DFT results

At the PBEsol level, Hf2BSe [P6_3/mmc, #194] shows a volume of 16 Å^3/atom. According to r²SCAN, Ti2TaMo3 [P3m1] has a volume of 16 Å^3/atom. According to r²SCAN, Ca2ScAuO6 [Fm-3m, #225] has a volume of 12 Å^3/atom. At the rVV10 level, SnSe2 [R-3m, #166] (at a pressure of 6 GPa) shows a volume of 24 Å^3/atom. In the lab, SnSe2 (P-3m1) at ambient pressure shows a volume of 25.64 Å³/atom (diffraction). At the PET-OMAD-S (machine-learned potential) level, BiP3 [R3, #146] shows a volume of 23 Å^3/atom. At the PET-OMat-S (machine-learned potential) level, Be2Cd3Te5 [I-4m2] shows a volume of 30 Å^3/atom. At the PET-MAD-S 1.6 (machine-learned potential) level, NaRa2O6I [Fm-3m] shows a volume of 15 Å^3/atom. According to PET-OMAD-S (machine-learned potential), ordered Ga0.5Al0.5N [R3m, #160] has a volume of 11 Å^3/atom. According to mBEEF, rock-salt SrS (-0.8% axial strain in the [111] direction) has a volume of 28 Å^3/atom. As measured, unstrained SrS (Fm-3m) has a volume of 27.26 Å³/atom (diffraction). According to r²SCAN, BaPt2As [I-42d, #122] has a volume of 28 Å^3/atom. At the GFN1-xTB (tight binding) level, zinc-blende AlAs (+3% axial strain in the [110] direction) shows a volume of 22 Å^3/atom. In the lab, unstrained AlAs (F-43m) shows a volume of 22.67 Å³/atom (diffraction). At the r²SCAN level, cristobalite-type AlPO4 [I-4, #82] (-2% isotropic strain within the (001) plane) shows a volume of 15 Å^3/atom. Experimentally, unstrained AlPO4 (P3221) has a volume of 12.88 Å³/atom (298 K, diffraction). At the MACE-MPA-0 (machine-learned potential) level, KNaS [P6_3/mmc, #194] shows a volume of 26 Å^3/atom. According to r²SCAN, In5PAs4 [R3m] has a volume of 28 Å^3/atom. According to PBEsol, zinc-blende HgTe has a volume of 35 Å^3/atom. Experiment gives HgTe (F-43m) a volume of 34.01 Å³/atom (diffraction). At the rev-vdW-DF2 level, Ge5Si [Imm2] shows a volume of 23 Å^3/atom.